Crystal  Space group  System  Functional  Remark  Result  measured
hafnium niobium aluminum silicide (Hf3NbAlSi3)  Pm, monoclinic  -  DFT-PBEsol  -  density 9.189 g/cm³; mean distance to the nearest neighbour 2.554 Å; lattice constant a 5.226 Å; lattice constant b 3.751 Å; lattice constant c 6.820 Å; β of the conventional cell 90.62 °  -
MnNiF4  Cmmm  +2% biaxial strain in the (001) plane  PBE+U  -  net magnetic moment 0.50 μB/atom  -
ScInN2  P2/m  -  DFT-r2SCAN  -  mean electron effective mass 0.41 m_e  -
lanthanum titanium oxide (La2Ti2O7)  Cmc2_1, orthorhombic  biaxial ε∥ = -1%, (010) plane  SevenNet-l3i5+D3(BJ) (machine-learned potential)  -  volume 12.5 Å³/atom  unstrained La2Ti2O7 (P21): volume 12.65 Å³/atom (diffraction)
ScAl2BiO6  R3  -  PBEsol0  -  calculated smallest direct gap 4.791 eV  -
PtH4  I41md  +2% biaxial strain in the (001) plane  HSE06@PBE  -  calculated band gap 3.07 eV  -
lanthanum yttrium tantalum oxide (LaYTa2O8)  C2, monoclinic  -  SevenNet-0 (machine-learned potential)  -  formation energy -3.28 eV/atom  -
zirconium tin sulfide (Zr3SnS8)  -  nanosheet  DFT-r2SCAN  -  hole mass (harmonic mean over directions) 0.294 m_e  -
SnGe  R-3m  -  DFT-r2SCAN  -  volume 29.2 Å³/atom  -
ordered Ta0.5Nb0.5As0.5P0.5  Imm2, orthorhombic  -  PET-OMat-S (machine-learned potential)  -  bulk modulus 181 GPa  -
GaInNSb  Cm, monoclinic  -  r²SCAN+rVV10  -  density of states within about 0.2 eV of the Fermi level 0.222 states/eV per atom  -
TiTa intermetallic  Cmmm, orthorhombic  -  DFT-PBEsol  -  volume 17.0 Å³/atom  -
ordered K0.5Li0.5Te  P6_3/mmc, hexagonal  -  DFT-PBEsol  -  lattice constant a 4.885 Å; lattice constant c 13.16 Å; density 3.679 g/cm³; mean distance to the nearest neighbour 3.018 Å; shortest distance from Li to its first shell of neighbours 3.141 Å; longest distance from Li to its first shell of neighbours 3.141 Å  -
ordered CoGe0.25Si0.75  R3, rhombohedral  uniaxial [1-100] strain of +2%  DFT-PBE  -  energy relative to the unstrained cell 3.477 meV/atom; uniaxial stress, positive in tension 4.975 GPa  -
AuSbS2  P3m1, trigonal  -  DFT-PBEsol  -  density 6.303 g/cm³; mean distance to the nearest neighbour 2.443 Å; lattice constant a 4.458 Å; lattice constant c 5.861 Å; mean distance from the Sb site to its 4 nearest neighbours 2.562 Å  -
VW3GeSi7  I4mm, tetragonal  -  DFT-PBEsol  -  formation energy -0.43 eV/atom  -
iron nickel germanide (FeNiGe)  P6_3/mmc, hexagonal  +2.4% biaxial strain in (11-20), no Poisson relaxation  DFT-PBE  -  density of states within about 0.2 eV of the Fermi level 0.849 states/eV per atom; spin polarisation near the Fermi level -52.24 %; largest spin moment on one atom 2.459 μB; energy relative to the unstrained cell 9.228 meV/atom; mean in-plane stress, positive in tension 6.008 GPa  -
ordered Si2.5Ge0.5N4  Pm, monoclinic  biaxial ε∥ = -1.5%, (001) plane  DFT-r2SCAN  -  hole mass (harmonic mean over directions) 1.156 m_e; mean in-plane stress, positive in tension -7.400 GPa  -
indium sodium selenide (InNa3Se2)  Pmmm, orthorhombic  P = 0.5 GPa  WC  doubtful: the k-mesh, or the interpolation on it, may be too coarse  volume 30.4 Å³/atom  -
PtPdNi2 intermetallic  P4mm, tetragonal  -  DFT-PBE  -  net magnetic moment 0.49 μB/atom  -
ordered HgSe0.5Te0.5  P3m1, trigonal  -  DFT-PBE  doubtful  formation energy -0.16 eV/atom  -
MgLa2O4  I4/mmm  +2.25% shear strain between [110] and [001]  DFT (LDA)  -  calculated smallest direct gap 2.458 eV  -
Pd3IrGeSi3  Pm, monoclinic  -  optB88-vdW  -  density of states within about 0.2 eV of the Fermi level 0.246 states/eV per atom  -
hafnium germanide (Hf2Ge)  I4/mcm, tetragonal  -  DFT-PBEsol  -  density of states within about 0.2 eV of the Fermi level 0.389 states/eV per atom  -